First-principles data

## MoSe$_3$ (molybdenum selenide) (P2$_1$/c)
HISS results
DOS near E$_F$ (about ±0.4 eV): 0.250 states/eV per atom

## CaAg$_4$P$_2$ (calcium silver phosphide) (Cmmm), (001)-plane biaxial strain: +1.6%
PBEsol results
min. optical phonon freq. at Γ (imag. as negative): 68.21 cm-1

## ordered CuAl$_{0.5}$In$_{0.5}$Se$_2$ (I-4)
PET-OMAD-S (machine-learned potential) results
bulk modulus: 65 GPa

## lanthanum scandium tantalum oxide LaScTa₂O₈ (C2, no. 5)
HSE06 results
remark: without LO-TO splitting
highest optical phonon frequency at Γ: 812 cm-1

## Ti$_2$N$_2$S (I4/mmm)
WC results
remark: doubtful: the gap is so narrow that the bands may be crossed or inverted
theoretical energy gap: 0.13 eV

## ordered Sn$_{1.25}$Si$_{0.75}$Pb (P3m1)
r²SCAN results
min. optical phonon freq. at Γ (imag. as negative): 18.15 cm-1

## intermetallic Cu$_3$ZnAl$_2$ (P4/mmm)
HSE06 results
remark: without LO-TO splitting
highest optical phonon frequency at Γ: 313 cm-1

## RbVSe$_2$ (rubidium vanadium selenide) (I-4m2)
SevenNet-0 (machine-learned potential) results
min. optical phonon freq. at Γ (imag. as negative): 49.49 cm-1

## intermetallic YNiGa (P-6m2)
AM05 results
DOS near E$_F$ (about ±0.2 eV): 0.783 states/eV per atom
mean Fermi speed: 4.252 10⁵ m/s

## MgAg2GeSe4 (I-4)
PBEsol results
electron effective mass m*: 0.07 m_e

## ordered Ba$_{1.5}$Sr$_{0.5}$Ag$_2$Se$_3$ (Cm), (100)-plane biaxial strain: -1.5%
B3PW91 results
theoretical energy gap: 2.31 eV

## NbMoVCrC2 (P4mm)
optB88-vdW results
DOS near E$_F$ (about ±0.2 eV): 0.557 states/eV per atom

## Hf$_2$VC (hafnium vanadium carbide) (P6$_3$/mmc)
SCAN+rVV10 results
DOS near E$_F$ (about ±0.2 eV): 0.827 states/eV per atom
DOS spin polarization near E$_F$: 11.54 %
maximum atom-resolved spin moment: 1.772 μB

## MgLaNi$_2$As$_2$ (magnesium lanthanum nickel arsenide) (P-3m1)
SevenNet-0 (machine-learned potential) results
min. optical phonon freq. at Γ (imag. as negative): 74.67 cm-1

## intermetallic Ti$_2$Tl (I4/mmm)
MS1 results
DOS near E$_F$ (about ±0.2 eV): 0.752 states/eV per atom
mean Fermi speed: 3.046 10⁵ m/s

## intermetallic MnCo$_2$Pb$_3$ (Cmmm)
HSE06 results
DOS near E$_F$ (about ±0.2 eV): 0.280 states/eV per atom
DOS spin polarization near E$_F$: 18.42 %
maximum atom-resolved spin moment: 4.236 μB

## wurtzite CdS
PBEsol on HSE06 bands + SOC results
hole mobility in the ab plane at room temperature: 26.12 cm²/(V s)
hole mobility parallel to c at room temperature: 19.49 cm²/(V s)
hole mobility along the stress direction at room temperature: 19.49 cm²/(V s)
mean hole mobility transverse to the applied stress at room temperature: 26.12 cm²/(V s)
expt.: hole mobility 15 cm²/(V s) (in the basal plane, 295 K, drift mobility, time of flight), hole mobility 0.005 m²/(V s) (300 K, pure), hole mobility 50 cm²/(V s) (hexagonal, 300 K, highest reported)

## TaTi$_2$CN$_2$ (Cm)
PBEsol results
magnetic moment per atom: 0.08 Bohr magnetons per atom

## TiGeSi2O8 (Immm), +0.8% biaxial strain in the (001) plane
r2SCAN+D3(BJ) results
remark: without LO-TO splitting
highest optical phonon frequency at Γ: 908 cm-1

## wolframite-type GaTaO$_4$, -0.5% [100] uniaxial strain
PBEsol results
remark: without LO-TO splitting
highest optical phonon frequency at Γ: 823 cm-1

## intermetallic CaAgAl$_4$ (F-43m)
r²SCAN results
isotropically averaged Drude plasma energy: 6.118 eV
orientation-averaged ρλ product: 9.528 10⁻¹⁶ Ω m²

## LuInW$_2$O$_8$ (lutetium indium tungsten oxide) (P-3m1)
PBEsol results
C13: 20.24 GPa
C33: 38.75 GPa
C44: 9.50 GPa
Poisson's ratio from the Hill-averaged bulk and shear moduli: 0.330
aggregate compressional wave velocity V$_P$: 3.067 km/s
polycrystalline transverse sound velocity: 1.546 km/s

## PdSnTe (F-43m)
SevenNet-l3i5 (machine-learned potential) results
C11: 106.1 GPa
C12: 73.55 GPa
C44: -3.56 GPa

## intermetallic YScCu$_2$ (Fm-3m)
LDA results
V/N: 17.6 A^3/atom

## Al2GaBAs4 (Pmm2)
MS1 results
V/N: 20.6 A^3/atom

## HfTaB$_2$ (hafnium tantalum boride) (Amm2)
r²SCAN results
DOS near E$_F$ (about ±0.2 eV): 0.290 states/eV per atom
mean Fermi speed: 6.124 10⁵ m/s
isotropically averaged Drude plasma energy: 5.078 eV
orientation-averaged ρλ product: 12.48 10⁻¹⁶ Ω m²

## intermetallic Nb$_4$TaMo (P-3m1)
PBEsol results
theoretical energy gap: 0.00 eV

## TlInH2S2 (P-1)
LDA results
remark: doubtful: it includes the strain energy of another functional's geometry
ΔE$_{mix}$ vs. P-1 InHS and P-1 TlHS: -15.80 meV atom⁻¹

## Ca$_5$B$_3$O$_9$F (Cm), -1.5% [010] uniaxial strain
r²SCAN results
a-axis length: 8.159 angstrom
unit cell dimension b: 15.80 angstrom
lattice parameter c: 3.548 angstrom
density: 2.927 g cm⁻³
mean NN distance: 1.686 angstrom
d$_{min}$(F–first shell): 2.357 angstrom
expt.: Ca5B3O9F (Cm): a = 8.129, b = 16.051, c = 3.539 Å (diffraction structure determination, on the paper's own axes)

## ordered Mg$_2$Zn$_{0.5}$Cd$_{0.5}$As$_2$ (Cm)
rev-vdW-DF2 results
remark: doubtful: it includes the strain energy of another functional's geometry
ΔE$_f$: -0.33 eV per atom

## SnZn$_3$Se$_2$Te$_2$ (Amm2)
PET-OMAD-S (machine-learned potential) results
ΔE$_f$: -0.40 eV per atom

## Sn$_7$Ge$_6$Pb$_3$ (Pm)
SevenNet-l3i5 (machine-learned potential) results
G$_H$: 9.24 GPa
VRH-averaged elastic modulus E: 25.81 GPa
frequency of the highest optical mode at Γ in the computed cell: 214.9 cm-1
Poisson's ratio from the Hill-averaged bulk and shear moduli: 0.396
aggregate compressional wave velocity V$_P$: 2.992 km/s
polycrystalline transverse sound velocity: 1.239 km/s